crystal	symmetry	system	observed	functional	remark	result
Al$_{2}$ScLaO$_{6}$	I$\bar{4}$2m, tetragonal	-	-	MACE-MPA-0 (machine-learned potential)	without LO-TO splitting	top zone-centre optical mode 748 1/cm
KSrCO3F	P-6m2	+1.5% uniaxial strain along [0001]	-	PBE+D3(BJ)-ATM	doubtful	reciprocal of the direction-averaged inverse hole effective mass 1.927 m0
IrRuSi2	Pmn21	-	-	SCAN	-	mean density of states in a window of roughly ±0.2 eV centred on E$_{F}$ 0.258 states/eV per atom
Te	Cmmm, orthorhombic	-	Te (P3121): volume 33.94 Å³/atom (diffraction)	PBE+D3(BJ)	-	V/N 31.8 Å³/atom
CsGeI$_{2}$Br	Pmmm, orthorhombic	(001)-plane biaxial strain: +1%	-	DFT (PBE)	-	reciprocal of the direction-averaged inverse hole effective mass 0.401 m0; strain energy per atom 0.938 meV per atom; average of the two in-plane principal stresses (tension taken as positive) 0.357 GPa
HfSSe	P3m1, trigonal	-	-	DFT-LDA	-	elastic constant C$_{13}$ 9.04 GPa; elastic constant C$_{33}$ 46.87 GPa; elastic constant C$_{44}$ 13.31 GPa; Poisson's ratio from the Hill-averaged bulk and shear moduli 0.212
Zn$_{3}$CdS$_{3}$Se	Pm, monoclinic	-	-	WC	-	calculated smallest direct gap 1.468 eV
HgCd	P$\bar{6}$m2, hexagonal	-	-	DFT (PBEsol)	-	mean density of states in a window of roughly ±0.2 eV centred on E$_{F}$ 0.314 states/eV per atom; average Fermi velocity 12.19 10⁵ m/s
SnGe$_{4}$Si	C2, monoclinic	-	-	optB88-vdW	-	E$_{form}$ 0.19 eV atom⁻¹
SrCsI$_{3}$	Pm$\bar{3}$m, cubic	-	-	DFT (PBEsol)	-	calculated smallest direct gap 3.832 eV
orthorhombic PtSi	Pnma	at 12 GPa	PtSi (Pnma) at ambient pressure: volume 14.95 Å³/atom (diffraction)	DFT (PBEsol)	-	V/N 14.1 Å³/atom
MgNi$_{4}$Ge	P$\bar{6}$m2, hexagonal	P = 10 GPa	-	PW91	-	mean density of states in a window of roughly ±0.2 eV centred on E$_{F}$ 0.590 states/eV per atom
Ir3Ga	Pm-3m	-	-	AM05	-	mean density of states in a window of roughly ±0.2 eV centred on E$_{F}$ 1.113 states/eV per atom; average Fermi velocity 3.050 10⁵ m/s; isotropic shear modulus μ (Hill approximation) 100.0 GPa; Young's modulus E in the Hill approximation 270.9 GPa; elastic constant C$_{11}$ 380.6 GPa; elastic constant C$_{12}$ 275.2 GPa
CaCN$_{2}$	R$\bar{3}$m, rhombohedral	+1.5% [0001]/[1$\bar{1}$00] shear strain	-	DFT (PBE)	-	calculated smallest direct gap 4.342 eV
AlInSc$_{2}$N$_{4}$	Cmmm, orthorhombic	-2% axial strain in the [100] direction	-	LAK	-	reciprocal of the direction-averaged inverse hole effective mass 0.385 m0; strain energy per atom 5.859 meV per atom; uniaxial stress σ (positive in tension) -8.445 GPa
AgHf	P4/nmm, tetragonal	-	-	DFT (PBEsol)	-	calculated bandgap energy 0.00 eV
Ge3C5	P-43m	-	-	PBE+D3(BJ)	-	calculated bandgap energy 1.18 eV
Al$_{3}$Cu	P4/mmm, tetragonal	-	-	EAM (force field)	-	elastic-constant Debye temperature T$_{D}$ 401.5 K
cubic BaSi$_{2}$	-	-	BaSi2 (P-3m1): volume 25.20 Å³/atom (diffraction)	DFT (PBEsol)	-	V/N 24.6 Å³/atom
NaCl-type HfC	-	(001)-plane biaxial strain: -2.4%	-	DFT (PBE)	-	mean density of states in a window of roughly ±0.2 eV centred on E$_{F}$ 0.141 states/eV per atom; strain energy per atom 27.72 meV per atom; average of the two in-plane principal stresses (tension taken as positive) -15.73 GPa
β-SiC	-	-	-	GFN1-xTB (tight binding)	-	energy difference ΔE with respect to the P63mc phase -14.24 meV per atom
TaNb$_{2}$VO$_{8}$	P2/m, monoclinic	-1% axial strain in the [100] direction	-	BLYP	doubtful	net magnetization 0.22 μB/atom
In$_{2}$TeSe	-	nanosheet	-	SCAN	-	IP 5.39 eV
TiZrO$_{4}$	Pmc2$_{1}$, orthorhombic	-	TiZrO4 (alloy, Pbcn): band gap 3.65 eV (diffuse reflectance at room temperature)	RPBE	-	calculated smallest direct gap 2.933 eV
Zn3SeTe2	P3m1	-	-	DFT-LDA	-	calculated smallest direct gap 0.593 eV
AlBN$_{2}$	Amm2, orthorhombic	-	-	DFT-LDA	doubtful	reciprocal of the direction-averaged inverse hole effective mass 1.118 m0
MoTiCN	Cm, monoclinic	-	-	DFT (PBEsol)	-	mean density of states in a window of roughly ±0.4 eV centred on E$_{F}$ 0.390 states/eV per atom
TiSnPb$_{2}$O$_{6}$	Pmm2, orthorhombic	-	-	GW (G0W0@PBE)	-	calculated smallest direct gap 3.331 eV
hexagonal GeSb$_{4}$Te$_{7}$	P$\bar{3}$m1, trigonal	-	formation enthalpy -135.32 kJ/mol (layered tetradymite-like, 298 K, silver-saturated, extrapolated from 455-505 K, EMF of galvanic cells)	DFT-LDA	-	E$_{form}$ -0.11 eV atom⁻¹
Zr2GeSiO8	I-4	-	-	DFT (PBEsol)	-	calculated density 5.630 g/cc; average nearest-neighbor distance ⟨d$_{NN}$⟩ 1.790 Å; length of lattice vector a 4.805 Å; c 10.51 Å; avg. NN distance at the Zr site (8 neighbors) 2.200 Å
L12 Ir$_{3}$Ta	-	(001)-plane biaxial strain: +2.25%	-	DFT (r2SCAN)	-	mean density of states in a window of roughly ±0.2 eV centred on E$_{F}$ 0.340 states/eV per atom; average Fermi velocity 6.288 10⁵ m/s; strain energy per atom 26.80 meV per atom; average of the two in-plane principal stresses (tension taken as positive) 12.40 GPa
GaN	-	nanosheet	-	DFT (PBE)	-	average nearest-neighbor distance ⟨d$_{NN}$⟩ 1.855 Å; distance between the outermost atomic planes 0.000 Å; length of lattice vector a 3.213 Å; avg. NN distance at the Ga site (3 neighbors) 1.855 Å